Simulation summary

## orthorhombic dicalcium silicide, [100], [010] shear strain component = +5.4%
PBE+D3(BJ) results
calculated band gap E_g: 0.20 eV
experiment: unstrained Ca2Si (Pnma): band gap 0.9 eV (298 K, from conductivity slope or optical absorption edge, not stated which)

## orthorhombic Fe4Se3Te (Pmm2)
SevenNet-l3i5 (machine-learned potential) results
ΔH_f: -0.06 eV per atom

## rhombohedral InGa2AlO6 (indium gallium aluminum oxide) (R3), R3-type order, 50% pairs of dissimilar atoms
PBE results
average volume per atom: 10.4 Å³/atom

## ZrTi2O6 (C2)
HSE06 results
calculated band gap E_g: 5.44 eV

## YReRu2Si2 (Cmmm), -2% uniaxial strain along [100]
SevenNet-0 (machine-learned potential) results
average volume per atom: 16.3 Å³/atom

## trigonal AlGa2N3 (aluminum gallium nitride) (P-3m1)
PBE0 results
calculated minimum direct energy gap: 4.534 eV
experiment: AlGa2N3 (alloy, P63mc): band gap 4.09 eV (film, photoluminescence peak)

## palladium ditelluride, 2D slab, +1% in-plane biaxial strain
r2SCAN results
E_vac − E_VBM: 5.36 eV

## orthorhombic cobalt disilicide (Cmce)
LDA results
remark: doubtful: it includes the strain energy of another functional's geometry
ΔH_f: -0.57 eV per atom
experiment: CoSi2 (Fm-3m): formation enthalpy -98.7 kJ/mol (powder, 298 K, Knudsen effusion mass spectrometry)

## InAg3O2 (Pmma)
PBE results
density: 6.511 g/cc
mean nearest-neighbour distance: 2.134 Å
unit-cell parameter a: 7.812 Å
cell parameter along the b axis: 6.306 Å
lattice parameter c: 4.871 Å
mean bond length between the Ag site and its 2 nearest neighbours: 2.100 Å

## Ge2Si3 (C2/m), -1% biaxial strain in the (001) plane
TASK results
calculated band gap E_g: 0.89 eV

## rhombohedral ScBN2 (R3m)
PBEsol results
calculated minimum direct energy gap: 2.560 eV

## NiIBr (R3m)
rev-vdW-DF2 results
maximum site-projected spin moment: 1.269 μ_B

## rhombohedral MgCdS2 (magnesium cadmium sulfide) (R3m), biaxially strained by +3% in the (10-10) plane
PBE results
calculated band gap E_g: 1.69 eV

## BaSrZr2O6 (Fm-3m), -0.8% biaxial strain in the (111) plane
rigid-ion Morse (force field) results
strain energy E_s: 1.747 meV atom⁻¹
average in-plane normal stress (+ tensile, − compressive): -2.416 GPa

## Li2La2Ti3O10 (I4/mmm), -2% biaxial strain in the (110) plane
PET-OMat-S (machine-learned potential) results
average volume per atom: 11.5 Å³/atom

## tetragonal CdInGaSe4 (cadmium indium gallium selenide) (I-4), biaxially strained by -1.5% in the (110) plane
r2SCAN results
average volume per atom: 26.9 Å³/atom

## CrFePd2P2 (P-62m)
PBEsol results
near-Fermi-level density of states (DOS, window half-width ≈ 0.4 eV): 0.727 states/eV per atom
spin polarisation of the electronic states near the Fermi level: -35.95 %
maximum site-projected spin moment: 2.721 μ_B

## orthorhombic bismuth antimonate (Cmmm), +2.4% [010] uniaxial strain, lateral dimensions fixed
PBE results
mean nearest-neighbour distance: 2.078 Å
shortest bond length from Sb to its first coordination sphere: 1.979 Å
maximum distance from Sb to its first-shell neighbors: 2.109 Å

## tetragonal Mg-Ag-Zn compound MgAg6Zn (P4/mmm)
PBEsol results
near-Fermi-level density of states (DOS, window half-width ≈ 0.2 eV): 0.267 states/eV per atom

## orthorhombic Ti-Nb compound TiNb (Cmmm)
MACE-MPA-0 (machine-learned potential) results
VRH shear modulus G: 14.93 GPa
E_Hill: 42.94 GPa
ΔE (vs. Pmmn phase): -65.95 meV atom⁻¹
ν_H: 0.438
longitudinal acoustic velocity (polycrystalline average): 4.502 km/s
transverse acoustic velocity v_T in polycrystalline form: 1.499 km/s
experiment: Ti0.5Nb0.5 (alloy, Im-3m): Young's modulus 85 GPa (polycrystal, annealed 800 °C and water quenched)

## cubic In-Au compound In3Au (Fm-3m)
PBE results
ΔH_f: 0.00 eV per atom

## VWSe4 (Cmmm)
LDA results
near-Fermi-level density of states (DOS, window half-width ≈ 0.2 eV): 0.824 states/eV per atom
spin polarisation of the electronic states near the Fermi level: 9.72 %
maximum site-projected spin moment: 0.308 μ_B

## cubic Ta3CoAl2C (tantalum cobalt aluminum carbide) (Fd-3m)
PBE results
unit-cell parameter a: 11.61 Å
experiment: a = 11.56 Å (eta (filled Ti2Ni type))

## SnMoS4 (P-6m2), +3% uniaxial strain along [0001]
PBE+D3(BJ) results
lowest zone-centre optic mode frequency (negative when imaginary): 20.92 cm⁻¹